Calculations on C14 Mn2Nb with GGA-PBEsol (remark: the magnetic order is undecided) yield a largest atomic moment of 0.32 μB, a magnetisation of 0.00 T, a size of the spin polarisation at Fermi level of 0.00 % and a lead of parallel spins over the best other order of 0.0 meV per magnetic atom.
With r²SCAN, we obtain for Ir3Fe2B in P63/mmc a largest atomic moment of 3.11 μB, a magnetisation of 0.00 T, a size of the spin polarisation at Fermi level of 0.00 % and a lead of parallel spins over the best other order of -107 meV per magnetic atom.
Calculations on Ti5Fe2AlC5 in P4/mmm with r²SCAN yield a largest atomic moment of 2.18 μB, a magnetisation of 0.00 T, a size of the spin polarisation at Fermi level of 0.00 % and a lead of parallel spins over the best other order of -16 meV per magnetic atom.
With r²SCAN, we obtain for Ni2V3Si in Fd-3m a largest atomic moment of 1.23 μB, a magnetisation of 0.79 T, a size of the spin polarisation at Fermi level of 13 % and a lead of parallel spins over the best other order of 10 meV per magnetic atom.
Calculations on Sc9B in P-6m2 with r²SCAN (remark: the magnetic order is undecided) yield a largest atomic moment of 0.46 μB, a magnetisation of 0.29 T, a size of the spin polarisation at Fermi level of 15 % and a lead of parallel spins over the best other order of 0.0 meV per magnetic atom.
With r²SCAN+U+rVV10, we obtain for CoSbO3 in P21/c a largest atomic moment of 2.58 μB, a magnetisation of 0.00 T and a lead of parallel spins over the best other order of -7 meV per magnetic atom.
Calculations on NaLiCuOF2 in P1 with r²SCAN yield a largest atomic moment of 0.65 μB, a magnetisation of 0.00 T and a lead of parallel spins over the best other order of -36 meV per magnetic atom.
With r²SCAN, we obtain for Gd4Ba3O9 in R32 (remark: the magnetic order is undecided) a largest atomic moment of 6.83 μB, a magnetisation of 0.00 T and a lead of parallel spins over the best other order of -2 meV per magnetic atom.
With r²SCAN+U, we obtain for W3Fe2Mn6O18 in P1 a largest atomic moment of 4.13 μB, a magnetisation of 0.70 T and a lead of parallel spins over the best other order of -87 meV per magnetic atom.
With r²SCAN, we obtain for RhO in R-3m (remark: the magnetic order is undecided) a largest atomic moment of 0.34 μB, a magnetisation of 0.13 T, a size of the spin polarisation at Fermi level of 49 % and a lead of parallel spins over the best other order of 3.7 meV per magnetic atom.
Calculations on Ru3Fe in P63/mmc with r²SCAN yield a largest atomic moment of 2.59 μB, a magnetisation of 0.22 T, a size of the spin polarisation at Fermi level of 16 % and a lead of parallel spins over the best other order of 6 meV per magnetic atom.
With r²SCAN, we obtain for Ir3La5Ba in C2/m a largest atomic moment of 0.20 μB, a magnetisation of 0.00 T, a size of the spin polarisation at Fermi level of 0.00 % and a lead of parallel spins over the best other order of -5 meV per magnetic atom.
Calculations on Al2CoGd in Cmcm with r²SCAN yield a largest atomic moment of 7.13 μB, a magnetisation of 1.20 T and a size of the spin polarisation at Fermi level of 23 %.
Calculations on NiCu3O5 in P-1 with HSE yield a largest atomic moment of 1.67 μB, a magnetisation of 0.00 T and a lead of parallel spins over the best other order of -30 meV per magnetic atom.
With r²SCAN+U, we obtain for Ni3ZrO5 in Pca21 a largest atomic moment of 1.66 μB, a magnetisation of 0.00 T and a lead of parallel spins over the best other order of -87 meV per magnetic atom.
With r²SCAN+rVV10, we obtain for Zn3Mn2Sb4 in P3m1 a largest atomic moment of 4.22 μB and a size of the spin polarisation at Fermi level of 4 %.
Calculations on Nb2NiF12 in R-3 with r²SCAN+U+rVV10 (remark: the magnetic order is undecided) yield a largest atomic moment of 1.76 μB, a magnetisation of 0.12 T and a lead of parallel spins over the best other order of -0.2 meV per magnetic atom.
Calculations on NiLa2O4 in P42/ncm with r²SCAN+U yield a largest atomic moment of 1.61 μB, a magnetisation of 0.00 T and a lead of parallel spins over the best other order of -119 meV per magnetic atom. In experiments on NiLa2O4 (P42/ncm), the ordered moment is 1.7 μB (for Ni, roughly).
Calculations on PbCo in P4/nmm with r²SCAN (remark: the magnetic order is undecided) yield a largest atomic moment of 1.95 μB, a magnetisation of 0.51 T, a size of the spin polarisation at Fermi level of 36 % and a lead of parallel spins over the best other order of 0.0 meV per magnetic atom.
Calculations on RuCrTe3 in Pmn21 with r²SCAN+rVV10 (remark: the magnetic order is undecided) yield a largest atomic moment of 3.78 μB, a magnetisation of 0.40 T, a size of the spin polarisation at Fermi level of 72 % and a lead of parallel spins over the best other order of 0.0 meV per magnetic atom.
With r²SCAN, we obtain for RuSrO4 in Pbcm a largest atomic moment of 0.84 μB, a magnetisation of 0.00 T, a size of the spin polarisation at Fermi level of 0.00 % and a lead of parallel spins over the best other order of -31 meV per magnetic atom.
With r²SCAN, we obtain for Ir4Si3 in I4/mmm (remark: the magnetic order is undecided) a largest atomic moment of 0.28 μB, a magnetisation of 0.00 T, a size of the spin polarisation at Fermi level of 0.00 % and a lead of parallel spins over the best other order of -1 meV per magnetic atom.
Calculations on ZnFe8Nb3 in P3m1 with GGA-PBEsol yield a largest atomic moment of 1.30 μB, a magnetisation of 0.03 T, a size of the spin polarisation at Fermi level of 8 % and a lead of parallel spins over the best other order of -16 meV per magnetic atom.
With r²SCAN+U, we obtain for BaLaMnFeO6 in R3 a largest atomic moment of 3.91 μB, a magnetisation of 0.77 T and a lead of parallel spins over the best other order of 5 meV per magnetic atom.
Calculations on Mn6TaTi in Fm-3m with r²SCAN yield a largest atomic moment of 3.24 μB, a magnetisation of 1.68 T and a size of the spin polarisation at Fermi level of 92 %.
With r²SCAN, we obtain for CuCo2Ge3 in C2/m a largest atomic moment of 0.70 μB, a magnetisation of 0.00 T, a size of the spin polarisation at Fermi level of 0.00 % and a lead of parallel spins over the best other order of -6 meV per magnetic atom.
Calculations on Co5Ir2Ga in Amm2 with r²SCAN yield a largest atomic moment of 2.02 μB, a magnetisation of 1.30 T, a size of the spin polarisation at Fermi level of 57 % and a lead of parallel spins over the best other order of 67 meV per magnetic atom.
With r²SCAN, we obtain for Nb4Ru3Ba7O21 in R3 (remark: the magnetic order is undecided) a largest atomic moment of 0.43 μB, a magnetisation of 0.05 T, a size of the spin polarisation at Fermi level of 100 % and a lead of parallel spins over the best other order of 2 meV per magnetic atom.
Calculations on iron(II) carbodiimide in P63/mmc with r²SCAN+rVV10 yield a largest atomic moment of 3.34 μB and a magnetisation of 0.00 T.
With r²SCAN, we obtain for Sc2Fe3Si3 in P4/nmm a largest atomic moment of 2.52 μB, a magnetisation of 0.00 T, a size of the spin polarisation at Fermi level of 0.00 % and a lead of parallel spins over the best other order of -9 meV per magnetic atom.
With r²SCAN+rVV10, we obtain for CuSc2O6Te in Pca21 a largest atomic moment of 0.63 μB, a magnetisation of 0.00 T and a lead of parallel spins over the best other order of -6 meV per magnetic atom.
Calculations on Hf3LaAs4 in P63/mmc with r²SCAN+rVV10 (remark: the magnetic order is undecided) yield a largest atomic moment of 0.15 μB, a magnetisation of 0.03 T, a size of the spin polarisation at Fermi level of 13 % and a lead of parallel spins over the best other order of 2 meV per magnetic atom.